SG4 gives Bi2CdN8P2Zn3 in P1 a CBM effective mass of 0.52 m0.
r2SCAN meta-GGA gives SbSe3Tl3 in R3m a lowest optical-branch frequency at the BZ center (negative for an imaginary mode) of 26.68 cm-1.
PET-MAD-S 1.6 (machine-learned potential) gives AsGa2In2Sb3 in P3m1 a volume per atom of 30.4 A^3/atom.
DFT-LDA predicts that InTiPt6 in P4/mmm has a volume per atom of 15.0 A^3/atom.
HSE06 hybrid DFT predicts that ordered Si2.5Ge1.5C in Cm has a heat of formation of 0.19 eV atom⁻¹.
SCAN predicts that wurtsalt N2ZnZr (+1.5% biaxial strain in the (0001) plane) has a volume per atom of 12.5 A^3/atom.
HSE06 hybrid DFT gives NaIrTe2 in P63/mmc (-0.75% biaxial strain in the (0001) plane) (remark: without LO-TO splitting) a highest optical phonon frequency at Γ of 195 cm-1.
DSH gives Li3O4Ta in C2/m (-2% biaxial strain in the (001) plane) a theoretical energy gap of 5.28 eV. Measurements on unstrained Li3O4Ta (alloy, Fm-3m) find a band gap of 4.65 eV.
HSE06 hybrid DFT gives Al2As3In2N in Amm2 a theoretical energy gap of 0.00 eV.
sX-LDA gives F5GeIn in C2/c (on the lattice of GeBiF5) a theoretical lowest direct bandgap of 4.231 eV.
DFT (PBEsol) gives Hg2Mg4S3Se2Te in C2 an arithmetic mean of the Voigt and Reuss shear moduli of 14.76 GPa, a VRH-averaged elastic modulus E of 40.34 GPa, a Poisson's ratio from the Hill-averaged bulk and shear moduli of 0.366, a longitudinal sound speed in the polycrystalline material of 3.877 km/s and a polycrystalline transverse sound velocity of 1.781 km/s.
DFT (PBEsol) predicts that Ag2LaZn in R-3m has a lowest optical-branch frequency at the BZ center (negative for an imaginary mode) of 33.14 cm-1.
vdW-DF-cx gives ordered Si0.5Ge0.5 in P-6m2 a theoretical lowest direct bandgap of 0.512 eV.
BEEF-vdW predicts that AsKS2 in P-3m1 has a volume per atom of 24.1 A^3/atom.
PET-MAD-S 1.6 (machine-learned potential) gives Zr3GeO8 in I-42m (+2% biaxial strain in the (110) plane) a volume per atom of 11.3 A^3/atom. When unstrained Zr3GeO8 (I-42m) is measured, the volume is 10.91 Å³/atom (diffraction).
PET-OMAD-S (machine-learned potential) gives AuBr2Cl2K2 in Cmmm (remark: without LO-TO splitting) a highest optical phonon frequency at Γ of 273 cm-1.
HSE06 hybrid DFT predicts that O3RaSn in Pm-3m (remark: doubtful: it includes the strain energy of another functional's geometry) has a heat of formation of -2.14 eV atom⁻¹.
PET-OMAD-S (machine-learned potential) predicts that NiO2Pd in I4122 has a bulk elastic modulus of 183 GPa.
r2SCAN meta-GGA gives Al3GaIn2P6 in P-4m2 a lowest optical-branch frequency at the BZ center (negative for an imaginary mode) of 58.76 cm-1, a Tr(κ_L)/3 at 300 K of 30.61 W/(m K), a phonon thermal conductivity perpendicular to the c-axis at 300 K of 36.45 W/(m K), a lattice thermal conductivity κ_L along c at 300 K of 18.93 W/(m K) and a Tr(κ_L)/3 at 300 K with zero isotopic mass variance of 30.85 W/(m K).
SCAN+rVV10 predicts that MnZnSe2 in P-4m2 (remark: not the ground state) has a heat of formation of -0.64 eV atom⁻¹.
vdW-DF2 predicts that AlGaTe3 in Cmc21 has a volume per atom of 33.5 A^3/atom.
DFT-LDA predicts that Br6NaRbTe in P312 (remark: doubtful: it relaxed to a cell whose proportions differ from the given one's by over 8%) has a CBM effective mass of 0.79 m0.
DFT-LDA gives Al3InPSb3 in R3m a CBM effective mass of 0.08 m0.
r2SCAN meta-GGA predicts that C3TaTi2 in P-3m1 (remark: without LO-TO splitting) has a highest optical phonon frequency at Γ of 672 cm-1.